Simulation summary

1. Pb₂Cs₂Br₃Cl₃ (space group Cm, No. 8): SOGGA formation energy -1.45 eV per atom
2. In2PAs (space group P21/m): GAM shear modulus (Hill average) 26.26 GPa, Young's modulus (Hill average) 64.23 GPa, Poisson's ratio (Hill average) 0.223, Vickers hardness (empirical estimate) 3.966 GPa, longitudinal speed of sound in a polycrystal 3.936 km/s, transverse speed of sound in a polycrystal 2.351 km/s
3. GaY2Ag (space group Fm-3m): N12 volume 22.8 Å³ per atom
4. Ti6IrBi (space group Pm-3): r2SCAN density of states within about 0.2 eV of the Fermi level 0.976 states/eV per atom
5. Mg₆Ni₃RhCo₂ (space group Immm, No. 71), (001) plane strained biaxially by +2%, remaining dimensions unchanged: PET-MAD-S 1.6 (machine-learned potential) lowest optical phonon at the zone centre (negative if imaginary) 61.26 cm⁻¹
6. Sn₂ZrS₃Se₃ (space group P3m1, No. 156): TASK hole mass (harmonic mean over directions) 0.607 m_e
7. NiRh₂InC (space group P4/mmm, No. 123): MACE-MPA-0 (machine-learned potential) (remark: without LO-TO splitting) highest zone-center phonon frequency 390 cm⁻¹
8. ordered Sn₀.₁₂₅Ge₀.₁₂₅Si₀.₇₅ (space group Pmm2, No. 25): ωB97X calculated band gap 5.14 eV
9. CuMoTi (space group P4/nmm, No. 129), -1.5% isotropic strain within the (100) plane: HSE06 density of states within about 0.2 eV of the Fermi level 0.374 states/eV per atom
10. Sc₂MgO₄ (space group Imma, No. 74): HSE06 lowest optical phonon at the zone centre (negative if imaginary) 170.8 cm⁻¹
11. KBO₂ (space group I-42d, No. 122): PBEsol+D3(BJ) calculated band gap 6.28 eV
12. ordered Al₀.₅Ga₀.₅Pd (space group Cmcm, No. 63), in the MgPd₂Ga lattice: LDA density of states within about 0.2 eV of the Fermi level 0.356 states/eV per atom
13. rocksalt GaSb: PBEsol (remark: without LO-TO splitting) highest zone-center phonon frequency 126 cm⁻¹ [observed: GaSb (zinc blende, F-43m): highest zone-centre phonon = 225.6 cm⁻¹ (Raman scattering)]
14. VCa₂O₃ (space group Immm, No. 71), +0.8% [010] uniaxial strain: vdW-DF-cx largest spin moment on one atom 2.491 μB
15. BaZnGa2Al (space group I-4m2): r2SCAN+rVV10 formation energy -0.44 eV per atom
16. Pt2Te (space group P63/mmc): PBEsol density of states within about 0.2 eV of the Fermi level 0.484 states/eV per atom, Drude plasma energy (mean over directions) 6.121 eV, Drude plasma energy (in the basal plane) 5.784 eV, Drude plasma energy (along c) 6.744 eV, resistivity times mean free path, ρλ (mean over directions) 10.33 10⁻¹⁶ Ω m², resistivity times mean free path, ρλ (in the basal plane) 11.62 10⁻¹⁶ Ω m²
17. Al₂BaSiSe₆ (space group P1, No. 1): PBEsol lowest optical phonon at the zone centre (negative if imaginary) 48.57 cm⁻¹
18. ZrCdAg₂S₄ (space group I-42m, No. 121), -1.5% isotropic strain within the (100) plane: PBEsol calculated smallest direct gap 1.355 eV
19. AlNaSe₂ (space group C2, No. 5): LDA mean electron effective mass 0.35 electron masses
20. Al₅In₂Sb₄As₃ (space group R3m, No. 160): MACE-MPA-0 (machine-learned potential) elastic constant C44 20.82 GPa, Poisson's ratio (Hill average) 0.304, Vickers hardness (empirical estimate) 3.583 GPa, longitudinal speed of sound in a polycrystal 4.354 km/s, transverse speed of sound in a polycrystal 2.310 km/s, elastic Debye temperature 251.0 K
21. rocksalt BaO, under 2 GPa: HSEsol calculated smallest direct gap 3.141 eV [observed: BaO (NaCl type, Fm-3m) at ambient pressure: smallest direct gap = 3.98 eV (single crystal, 2 K, direct gap at X point)]
22. Cu4BP (space group P4/mmm): PBEsol volume 11.7 Å³ per atom
23. Sr₆Te₂S₃Se (space group C2, No. 5): PBEsol calculated smallest direct gap 2.219 eV
24. ordered MgTe₀.₂₅Se₀.₇₅ (space group Pm-3m, No. 221), +1% isotropic strain within the (111) plane: r2SCAN lowest optical phonon at the zone centre (negative if imaginary) 61.39 cm⁻¹